Calculated properties

| Crystal | Symmetry | System | Functional | Remark | Result | measured |
|---|---|---|---|---|---|---|
| trigonal CrTiWN3 (chromium titanium tungsten nitride) | P3m1, trigonal | - | TM | - | atomic volume 9.4 A^3/atom | - |
| orthorhombic strontium aluminate (SrAl2O4) | Pnma, orthorhombic | at 5 GPa | r2SCAN+rVV10 | - | atomic volume 9.8 A^3/atom | SrAl2O4 (P21) at ambient pressure: volume 13.71 Å³/atom (diffraction) |
| orthorhombic HgCd3O4 (mercury cadmium oxide) | Pmmm, orthorhombic | +1.5% uniaxial strain along [010] | BEEF-vdW | without LO-TO splitting | highest optical phonon frequency at Γ 375 1/cm | - |
| tetragonal Hf-Cu-Ga compound HfCu6Ga | P4/mmm, tetragonal | on the lattice of HfRh6Ga | WC | - | density of states N(E) averaged over approximately EF ± 0.2 eV 0.623 states/eV per atom | - |
| hexagonal titanium arsenide (TiAs) | P-6m2, hexagonal | -3% biaxial strain in the (0001) plane | TPSS | - | density of states N(E) averaged over approximately EF ± 0.2 eV 0.776 states/eV per atom; average Fermi velocity 2.600 10⁵ m/s; spin polarization around the Fermi energy -28.29 %; largest local spin magnetic moment μ_spin 0.511 Bohr magnetons; E_strained − E_unstrained 18.18 meV per atom; mean in-plane stress σ∥ (positive = tensile) -5.129 GPa | - |
| rhombohedral KSrP (potassium strontium phosphide) | R-3m, rhombohedral | - | PBEsol | - | incompressibility 28 GPa | - |
| tetragonal AlGeKO4 | I-4, tetragonal | - | PBEsol | - | elastic stiffness coefficient c13 36.97 GPa; elastic stiffness coefficient c33 63.79 GPa; elastic stiffness coefficient c44 14.83 GPa; Poisson's ratio (Voigt–Reuss–Hill average) 0.319; longitudinal wave speed cL in a polycrystal 5.155 km s⁻¹; S-wave velocity of the polycrystalline material 2.657 km s⁻¹ | - |
| 2H delafossite silver aluminate | - | -0.75% biaxial strain in the (11-20) plane | r2SCAN+D3(BJ) | - | lowest zone-center optical phonon frequency (negative if imaginary) 38.81 1/cm; orientationally averaged electronic relative permittivity εr,∞ 5.317; zero-frequency electronic refractive index (directional average) 2.306 | - |